DFT results

At the r²SCAN+rVV10 level, AgGe2SbTe4 (#160) shows an E_form of -0.1 eV per atom.
According to r²SCAN+rVV10, NaBBr4 (#121) has an E_form of -0.9 eV per atom.
According to r²SCAN+rVV10, RbSbTe2 (Fd-3m) has an E_form of -0.6 eV per atom.
At the HSE06 level, ZnAlSbS (#160) shows a calculated minimum direct energy gap of 0.66 eV.
According to a learned potential, on a structure that the potential relaxed and DFT didn't, Zr3Mo2Si3B (#193) has a MLIP-relaxed volume (no DFT relaxation) of 15.32 Å³ per atom, a ΔEf with both energy and relaxation from an ML potential instead of DFT of -0.746 eV per atom and a MLP-predicted formation energy with respect to competing phases for a structure relaxed by the MLP only, without DFT of 78 meV atom⁻¹.
At the r2SCAN level, B2O3 (#63) shows a volume per atom of 10 Å³ per atom. Measurements on B2O3 (P3121) find a volume of 9.05 Å³/atom (diffraction).
According to r²SCAN+rVV10, La2SnSe4 (C2) (no spin) has a volume per atom of 27 Å³ per atom.
According to PBEsol, Reuss's bound at 300 K, BaSeO4 (#88) has a Reuss-averaged bulk modulus at 300 K (PBEsol) of 60.5 GPa.
According to r²SCAN+rVV10, Na2Ti2OTe2 (#139) has a total magnetic moment per atom of 0.0 μ_B/atom.
According to HSE06, KTlWO4 (#2) has a calculated minimum direct energy gap of 5.22 eV and a bandgap calculated with spin–orbit coupling (SOC) of 4.80 eV.
At the optB86b-vdW level, ScOI (#166) shows a volume per atom of 20 Å³ per atom.
At the r²SCAN, of the electrons alone, at long wavelengths level, tetragonal LiYO2 shows an optical index n of 1.878 and a Δn of 0.013.
According to r2SCAN, ScOs2Sb (#225) has a total magnetic moment per atom of 0.0 μ_B/atom.
According to r2SCAN, RbMg2Sb2 (#139) has a volume per atom of 31 Å³ per atom.
According to r²SCAN+rVV10, HgGaBSe4 (#82) has an energy relative to competing phases of 30 meV atom⁻¹.
At the r²SCAN+rVV10 level, LuGaC (#63) shows a volume per atom of 15 Å³ per atom.
According to r²SCAN+rVV10, Na3CrO3F3 (#1) (no spin) has a calculated energy gap of 3.0 eV.
At the r2SCAN level, Li8BaPd (#225) shows a highest zone-centre vibrational wavenumber excluding the longitudinal-optical (LO) shift of 430 cm^-1, a lowest optic-mode frequency ω_opt,min of 14 cm^-1 and a frequency of Ba vibrating in phase with its periodic images of 51 cm^-1.
According to r²SCAN+rVV10, In2MoS2 (#156) has a volume per atom of 21 Å³ per atom.
At the r²SCAN+rVV10 level, CsZr2Se4 (#11) shows a spin polarization of the current (negative for minority spin) of 0.0 %, a r.m.s. velocity on the Fermi surface of 4.45 10⁵ m/s, an ωp,min over all directions of 0.20 eV, a bulk resistivity times mean free path, ρ0λ of 36.5 10⁻¹⁶ Ω m², a ρλ figure of merit along the optimum axis of 23.2 10⁻¹⁶ Ω m² and an ωp (maximum over directions) of 3.11 eV.
According to PBEsol, Hg3Tl (#221) has an ωln of 3.2 meV, an intrinsic London penetration depth of 39 nm, a superconducting coherence length in the clean limit of 337 nm, a Fermi-surface variation of the superconducting energy gap Δ of 20 % and a twice the first moment of the Eliashberg function α²F(ω) of 21 meV².
According to r2SCAN, Zr5Co3Ni (#107) (remark: the magnetic order is undecided) has a maximum local magnetic moment of 1.53 μ_B, a saturation magnetic polarisation Js of 0.20 T, an unsigned degree of spin polarisation at EF of 33 % and an energy advantage of parallel spin alignment over the best alternative arrangement of 0.0 meV per magnetic atom.
At the linear response in PBEsol level, CaPdBN (#129) shows a dimensionless e-ph coupling constant of 0.35.
At the HSE06 level, Ba4AsNTe (#107) shows a calculated minimum direct energy gap of 1.02 eV.
According to r2SCAN, ScNb3WSe8 (#194) has an E_form of -1.1 eV per atom.
According to r2SCAN, Cs2Mo3O10 (#15) has a volume per atom of 20 Å³ per atom.
According to HSE06, RbAuO2 (#63) (remark: without LO-TO splitting) has an ω_max(Γ) of 631 cm^-1.
According to PBEsol, from the optical spectrum, LuYAu2 (Fm-3m) (wavelength: 633, thickness: 10) has a free-carrier plasma frequency ωp of 5.33 eV.
According to HSE06, RbAuTe (Pmma) has a calculated energy gap of 1.6 eV.
According to r2SCAN, Ca7Mg5Te4O24 (#146) has an E_form of -2.5 eV per atom.
At the r²SCAN+rVV10 level, Ti2NbB4Cl2 (#164) shows an E_form of -1.3 eV per atom.
At the r2SCAN level, Li2CdS2 (#164) shows a density ρ of 3.65 g/cc, an energy relative to competing phases of 44 meV atom⁻¹ and an atomisation energy per atom of 3.21 eV per atom.